Simulation summary

With r²SCAN+rVV10, we obtain for MnO(OH) (manganese(III) oxide hydroxide) (Pmn21) a volume of 8.3 Å³/atom. Measurements on MnO(OH) (Pnma) find a volume of 8.72 Å³/atom (diffraction).
With r²SCANh, we obtain for CaLu2HfO6 (P21) a volume of 12.8 Å³/atom.
With DFT-PBE, we obtain for MgRh7H2 (Fm-3m) a volume of 11.9 Å³/atom.
With hybrid DFT (HSE06), we obtain for Ca3Cu2Be2P4 (P-3m1) a volume of 17.6 Å³/atom.
Calculations on Zr2VCr2Al (Cmcm) with DFT (r2SCAN) yield a volume of 17.2 Å³/atom.
With r²SCAN+rVV10, we obtain for Rb2Be2PtSe4 (C2/m) a volume of 23.7 Å³/atom.
Calculations on LiFeSi2O6 (P-4) with r²SCAN+U yield a volume of 22.4 Å³/atom. Experiment gives LiFeSi2O6 (C2/c) a volume of 10.42 Å³/atom (diffraction).
With r²SCAN+rVV10, we obtain for Nb7O14I8 (C2/m) (NSP calculation) a volume of 23.9 Å³/atom.
With r²SCAN+U, we obtain for Pb3Cr2O8 (C2/c) a volume of 15.3 Å³/atom.
With optB86b-vdW, we obtain for Cs2AcTe2 (R-3m) a volume of 54.7 Å³/atom.
With DFT-PBE, we obtain for TlY2F7 (C2/m) a volume of 14.9 Å³/atom.
Calculations on K2CoMn2S4 (C222) with r²SCAN+rVV10 yield a volume of 22.2 Å³/atom.
Calculations on NaVO2 (I41/a) with r²SCAN+U yield a volume of 10.3 Å³/atom.
Calculations on FeB-type YNi with DFT-PBE yield a volume of 20.3 Å³/atom. As measured, it has a volume of 20.34 Å³/atom (diffraction).
Calculations on ThNiP (Immm) with DFT (r2SCAN) yield a volume of 18.5 Å³/atom.
With DFT (r2SCAN), we obtain for K4P2O7 (tetrapotassium diphosphate) (Amm2) a volume of 17.4 Å³/atom.
Calculations on CsLiSO4 (lithium caesium sulphate) (P31c) with DFT (r2SCAN) yield a volume of 16.4 Å³/atom. Experiment gives CsLiSO4 (Pnma) a volume of 16.25 Å³/atom (diffraction).
Calculations on Bi2GeO5 (Cmc21) with r²SCAN+rVV10 yield a volume of 14.3 Å³/atom. In the lab, it shows a volume of 14.46 Å³/atom (diffraction).
Calculations on 2H-barium manganese trioxide (P63/mmc) with r²SCAN+U+rVV10 yield a volume of 13.5 Å³/atom. Experimentally, it has a volume of 13.54 Å³/atom (diffraction).
With r²SCAN+rVV10, we obtain for KCaCl3 (potassium calcium trichloride) (R3c) a volume of 28.9 Å³/atom.
Calculations on Na2BeGeO4 (Pc) with DFT-PBE yield a volume of 11.8 Å³/atom.
With r²SCAN+U, we obtain for WSCl2 (I-4m2) a volume of 32.1 Å³/atom.
With vdW-DF-cx, we obtain for KCaBiI6 (P312) a volume of 42.8 Å³/atom.
With hybrid DFT (HSE06), we obtain for CaPr2S4 (I-42d) a volume of 22.8 Å³/atom.